Calculated properties

At the r2SCAN level, CsTi3VO9 (No. 31) shows a total magnetic moment per atom of 0.00 Bohr magnetons per atom.
According to HSE06, MgCoGeO4 (No. 74) (-0.5% (010) biaxial strain) has a total magnetic moment per atom of 0.00 Bohr magnetons per atom.
According to PBEsol, LaCo2As2 (No. 139) (+3% (001) biaxial strain) has a total magnetic moment per atom of 0.35 Bohr magnetons per atom. As measured, LaCo2As2 (I4/mmm) has a net moment of 0.176 μB/atom (with 1.98 Co atoms per formula unit, at 10 K, from the magnetisation in a field, on a polycrystal).
At the PBEsol level, Ce2RuAlO6 (P4/mmm) (at 5 GPa) shows a total magnetic moment per atom of 0.12 Bohr magnetons per atom.
According to WC, FeCo2NiB2 (No. 42) ((100)-plane biaxial strain: -3%, cell clamped out of plane) has a total magnetic moment per atom of 0.60 Bohr magnetons per atom.
According to PBE+U, CaFeGeO4 (No. 62) has a total magnetic moment per atom of 0.00 Bohr magnetons per atom.
According to r2SCAN, KLaCrO3 (Imm2) (on the lattice of KYCrO3) has a total magnetic moment per atom of 0.58 Bohr magnetons per atom.
According to PBEsol, Nd2Au2GaBi (No. 187) has a total magnetic moment per atom of 1.21 Bohr magnetons per atom.